formula & space group & case & observed & functional & remark & maximum zone-center phonon frequency (no LO-TO splitting) [cm-1] \\
\hline
ZrTiGe & R3m & - & - & DFT-PBEsol & without LO-TO splitting & 285 \\
NiSi$_2$ (nickel disilicide) & Fm-3m & at 4 GPa & - & GFN1-xTB (tight binding) & without LO-TO splitting & 220 \\
LiAsH$_6$ & R-3 & - & - & DFT-PBEsol & without LO-TO splitting & 1824 \\
ordered Cd$_{0.5}$Zn$_{0.5}$S & P-4m2 & +2.4% biaxial strain in the (001) plane, other dimensions held & - & RPBE & without LO-TO splitting & 263 \\
ScGaAl$_2$N$_4$ & P-42m & +3.6% biaxial strain in the (001) plane & - & MACE-MPA-0 (machine-learned potential) & without LO-TO splitting & 673 \\
ScNi$_2$ & Fd-3m & - & - & PET-OMAD-S (machine-learned potential) & without LO-TO splitting & 338 \\
OsO$_2$ (osmium dioxide) & P4$_2$/mnm & - & highest zone-centre phonon = 725 cm⁻¹ (single crystal, 295 K, Raman) & DFT-PBEsol & without LO-TO splitting & 742 \\
VSe (vanadium monoselenide) & P6$_3$/mmc & - & - & DFT-PBEsol & not the ground state; without LO-TO splitting & 254 \\
In$_3$NP$_2$ & Imm2 & - & - & DFT-PBEsol & without LO-TO splitting & 503 \\
beta-Mg3As2 & P-3m1 & - & - & DFT-PBEsol & without LO-TO splitting & 285 \\
zincblende aluminum arsenide & F-43m & - & highest zone-centre phonon = 363 cm⁻¹ (zinc blende, Raman) & DFT (LDA) & without LO-TO splitting & 359 \\
anti-CdI2-type tantalum hemicarbide & - & at 9 GPa & - & PET-OMAD-S (machine-learned potential) & without LO-TO splitting & 683 \\
Ti$_4$CN$_2$ & I4/mmm & - & - & DFT-PBEsol & without LO-TO splitting & 728 \\
HfNb2C & P63/mmc & - & - & PET-OMat-S (machine-learned potential) & without LO-TO splitting & 579 \\
AlBNP & P3m1 & -0.5% uniaxial strain along [1-100] & - & DFT-PBEsol & without LO-TO splitting & 855 \\
hexagonal close-packed magnesium & - & +0.5% biaxial strain in the (0001) plane & unstrained Mg (hcp, P63/mmc): highest zone-centre phonon = 241 cm⁻¹ (290 K, Γ3+ mode, from force-constant fit to measured phonon data) & DFT-PBEsol & without LO-TO splitting & 254 \\
α-Sn & Fd-3m & -0.5% biaxial strain in the (001) plane & Sn (diamond cubic (alpha-Sn), Fd-3m): highest zone-centre phonon = 198 cm⁻¹ (film, 300 K, Raman spectroscopy) & GFN1-xTB (tight binding) & without LO-TO splitting & 216 \\
CsCl-type YTl & Pm-3m & - & - & DFT-PBEsol & without LO-TO splitting & 104 \\
zinc-blende GaAs & F-43m & -2.4% uniaxial strain along [110] & unstrained GaAs (F-43m): highest zone-centre phonon = 268.2 cm⁻¹ (far-infrared ellipsometry) & bond-order (force field) & without LO-TO splitting & 311 \\
c-boron nitride & - & - & highest zone-centre phonon = 1055 cm⁻¹ (zinc blende, UV Raman) & DFT-PBEsol & without LO-TO splitting & 1047 \\
TaAgCo2 & P4/mmm & - & - & DFT-PBEsol & without LO-TO splitting & 264 \\
Pb$_2$CdS$_2$Se & P-3m1 & - & - & PET-OMAD-S (machine-learned potential) & without LO-TO splitting & 225 \\
sphalerite (zinc sulfide) & - & +2.4% biaxial strain in the (001) plane, other dimensions held & unstrained ZnS (F-43m): highest zone-centre phonon = 277.5 cm⁻¹ (16 K, Raman scattering) & DFT-PBEsol & without LO-TO splitting & 258 \\
CsCl-type RhY & - & - & - & DFT (LDA) & without LO-TO splitting & 147 \\